crystal  space group  system  functional  remark  result  expt.
In2CdSe2Te2  C2  -  SCAN+rVV10  -  electron effective mass 0.12 electron masses  -
NiIrMnV  Pmmm  uniaxial strain ∥ [100]: -2%  optB88-vdW  doubtful  density of states within about 0.2 eV of the Fermi level 0.928 states/eV per atom; mean Fermi velocity 3.037 10⁵ m/s; spin polarisation near the Fermi level 0.64 %; largest spin moment on one atom 2.315 μB  -
Tl3La3S3TeSe2  Cm  applied [100]–[010] shear of +3.6%  DD-r2SCANH  -  calculated band gap 2.70 eV  -
NaBaBi  F-43m  -  DFT (PBEsol)  doubtful: two programs disagree under PBEsol; without LO-TO splitting  highest zone-center phonon 122 cm⁻¹  -
ScK2CsP2O8  P-3m1  -  DFT (LDA)  -  calculated band gap 4.12 eV  -
AgY3O6  P2/m  -  DFT (PBEsol)  -  lowest optical phonon at the zone centre (negative if imaginary) -143.6 cm⁻¹  -
Zn2Ge2PAs3  C2  -  MACE-MPA-0 (machine-learned potential)  -  shear modulus (Hill average) 29.51 GPa; Young's modulus (Hill average) 77.21 GPa; Poisson's ratio (Hill average) 0.308; longitudinal speed of sound in a polycrystal 4.674 km/s; transverse speed of sound in a polycrystal 2.460 km/s; elastic Debye temperature 289.5 K  -
ZnSrBaTeO6  Cm  -  hybrid DFT (HSE06)  -  volume 13.1 Å³ per atom  -
PdCr4  Fmmm  -  DFT (r2SCAN)  -  density of states within about 0.4 eV of the Fermi level 0.900 states/eV per atom  -
GaNbO4  C2/m  +0.75% biaxial strain in the (001) plane  hybrid DFT (HSE06)  -  calculated smallest direct gap 5.359 eV  -
LaTaO4 (lanthanum tantalate)  I4_1/a  +3.6% biaxial strain in (001), no Poisson relaxation  DFT (r2SCAN)  -  lowest optical phonon at the zone centre (negative if imaginary) 83.37 cm⁻¹  -
V2TaSi6  C222  -  PET-OMat-S (machine-learned potential)  -  shear modulus (Hill average) 126.3 GPa; Young's modulus (Hill average) 305.1 GPa; Poisson's ratio (Hill average) 0.208; longitudinal speed of sound in a polycrystal 7.454 km/s; transverse speed of sound in a polycrystal 4.526 km/s; elastic Debye temperature 625.1 K  -
Ga2AuAgBa  Imm2  -  hybrid DFT (HSE06)  -  formation energy -0.45 eV per atom  -
Rh2MoMg  P4/mmm  -  DFT (PBEsol)  doubtful  mean Fermi velocity 4.920 10⁵ m/s  -
Zn2Au3Sr  P6/mmm  -  SevenNet-0 (machine-learned potential)  -  lowest optical phonon at the zone centre (negative if imaginary) 26.77 cm⁻¹  -
tetragonal Cu3AsS4  -  uniaxial strain ∥ [100]: +3%  hybrid DFT (HSE06)  -  volume 18.6 Å³ per atom  unstrained Cu3AsS4 (Pmn21): volume = 18.46 Å³/atom (diffraction)
Ga3InS2Se4  Cm  -  DFT (r2SCAN)  -  formation energy -0.70 eV per atom  -
KHIBr  P63mc  -  DFT (PBEsol)  doubtful  hole mass (harmonic mean over directions) 2.245 m_e  -
Al2Mg2S2Se3  P-3m1  -  MGGAC  -  electron effective mass 0.42 electron masses  -
InCuSiS4  I-4  -0.5% (001) biaxial strain  DFT (r2SCAN)  -  strain normal to the (001) plane 0.600 %  -
TaNbNi  Ima2  -  SevenNet-0 (machine-learned potential)  -  bulk modulus 210 GPa  -
Sn2Rh  I4/mcm  +2% biaxial strain in (001), no Poisson relaxation  r2SCAN+D3(BJ)  -  density of states within about 0.2 eV of the Fermi level 0.379 states/eV per atom; energy relative to the unstrained cell 14.06 meV/atom; mean in-plane stress, positive in tension 5.571 GPa  -
Ga2AgV  P4/mmm  -  rMS-RPBEl  doubtful  mean Fermi velocity 3.885 10⁵ m/s  -
Ga6In2Se7S  P3m1  -  r2SCAN+D4  doubtful: it includes the strain energy of another functional's geometry  formation energy -0.66 eV per atom  -